* hexagonal AlBNP (P-6m2): rVV10 volume 16 Å³ per atom
* monoclinic ordered PtIrSi0.5Ge1.5 (Pm): PET-OMat-S (machine-learned potential) volume 16 Å³ per atom
* orthorhombic strontium yttrium tantalate (Amm2): SevenNet-0 (machine-learned potential) volume 16 Å³ per atom; vs observed: Sr2YTaO6 (P21/c): volume 14.04 Å³/atom (293 K, diffraction)
* monoclinic SiC3O8 (C2): LDA volume 8 Å³ per atom
* tetragonal Si2CGe (P-4m2), under uniaxial strain of +1% in the [110] direction: GGA-PBEsol volume 15 Å³ per atom
* monoclinic ordered Mg0.5Zn0.5GeO2 (Pm), Pm site ordering, fraction of unlike pairs = 42%: r²SCAN volume 14 Å³ per atom
* TaWCN (R3m): SevenNet-0 (machine-learned potential) volume 11 Å³ per atom
* β-ferrous sulfate: MACE-MPA-0 (machine-learned potential) volume 13 Å³ per atom; vs observed: volume 11.81 Å³/atom (293 K, diffraction)
* tetragonal ordered GeS0.5Te0.5 (P4/mmm): GGA-PBE volume 24 Å³ per atom
* cubic Si7C (P-43m), under uniaxial strain of +3% in the [001] direction: Tersoff (force field) volume 17 Å³ per atom
* trigonal SbGe2BiSe5 (P3m1): rev-vdW-DF2 volume 26 Å³ per atom
* orthorhombic MgBaB8 (Pmn21): GGA-PBE volume 11 Å³ per atom
* cubic Zn4CuMn3 (Im-3m): GGA-PBEsol volume 13 Å³ per atom
* tetragonal FeTi2Hf (P4/mmm): PET-OMat-S (machine-learned potential) volume 16 Å³ per atom
* orthorhombic ordered W0.75Mo0.25Se1.5Te0.5 (Pmm2): PBE+D3(BJ) volume 21 Å³ per atom
* tetragonal strontium chloride (P42/mnm): GGA-PBE volume 34 Å³ per atom; vs observed: SrCl2 (Fm-3m): volume 28.30 Å³/atom (diffraction)
* trigonal ScGe2SbSe5 (P3m1): rev-vdW-DF2 volume 24 Å³ per atom
* tetragonal ZnCa2N2 (I4/mmm): PET-OMAD-S (machine-learned potential) volume 16 Å³ per atom; vs observed: volume 16.26 Å³/atom (diffraction)
* cubic Ga2CaLi (F-43m): GGA-PBE volume 20 Å³ per atom
* tetragonal V2ZrH4 (I41/a): MACE-MPA-0 (machine-learned potential) volume 8 Å³ per atom
* monoclinic WSeTe (Cm): rVV10 volume 24 Å³ per atom
* orthorhombic ordered Zr0.25Ti0.75Si (Pmmm): GGA-PBEsol volume 15 Å³ per atom
* La2YAlO6 (R-3): SevenNet-l3i5 (machine-learned potential) volume 13 Å³ per atom
* trigonal AlGaNAs (P3m1): GGA-PBEsol volume 16 Å³ per atom